How well do first-principles methods describe β-Zr2N2S?

Lattice constant c
- calculated, PBEsol: 12.71 Å
- calculated, r2SCAN: 12.87 Å
- calculated, LDA: 12.62 Å
- lab: 12.817 Å (powder, diffraction)
- lab: 12.818 Å (diffraction)

Lattice constant a
- calculated, PBEsol: 3.594 Å
- calculated, LDA: 3.571 Å
- calculated, PBE: 3.619 Å
- calculated, r2SCAN: 3.617 Å
- lab: 3.602 Å (powder, diffraction)
- lab: 3.611 Å (diffraction)

Volume
- calculated, vdW-DF3-opt2: 14.44 Å³/atom
- calculated, r2SCAN: 14.58 Å³/atom
- calculated, r²SCANh: 14.51 Å³/atom
- calculated, PET-OMAD-S (machine-learned potential): 14.22 Å³/atom
- calculated, HSE06: 14.4 Å³/atom
- calculated, r²SCAN+rVV10: 14.48 Å³/atom
- calculated, PBEsol: 14.22 Å³/atom
- calculated, PBE: 14.67 Å³/atom
- calculated, LDA: 13.94 Å³/atom
- calculated, PET-MAD-S 1.6+D3(BJ) (machine-learned potential): 14.42 Å³/atom
- calculated, PET-MAD-S 1.6 (machine-learned potential): 14.6 Å³/atom
- lab: 14.47 Å³/atom (diffraction)